With DD-RSH-CAM with spin-orbit coupling, we obtain for spinel Lu₂MgSe₄ a calculated excess of the least direct gap over the band gap by DD-RSH-CAM of 0.00 eV.
With DFT (r2SCAN), we obtain for MnNi₆AlH (P4mm) (remark: the magnetic order is undecided) a magnetic moment of 0.6 μB per atom.
With DFT (r2SCAN), we obtain for MoRhSi (Pnma) a shear modulus of 120.4 GPa and a Young's modulus of 312 GPa.
With DFT (r2SCAN), we obtain for K₃Na₃As₂ (Pn3̄m) a density of 2.60 g/cm³, an energy above competing phases of 55 meV/atom and a cohesive energy of 1.91 eV/atom.
Calculations on SrCo₁₂B₆ (R3̄m) (double counting: fixed, kelvin: 600) with PBEsol+DMFT at 600 K with a fixed double counting, paramagnetic yield a paramagnet's gap by DMFT of 0.0 eV, a mass enhancement by DMFT of 1.7, an electronic heat capacity coefficient γ by DMFT, per formula unit of 120.8 mJ/(mol K²), a paramagnet's largest lasting local moment along one axis by DMFT of 0.4 μB and a largest instantaneous local moment along one axis by DMFT of 1.50 μB.
Calculations on KFe₃OF₈ (P4/mmm) with r2SCAN+U yield a formation energy of -2.6 eV per atom.
With DFT-PBE, we obtain for bismuth oxyfluoride (I4mm) a volume of 16 Å³ per atom. Experimentally, BiOF (P4/nmm) has a volume of 14.66 Å³/atom (diffraction).
With DFT (r2SCAN), we obtain for CsFeBr₂F (I4/mmm) a volume of 39 Å³ per atom.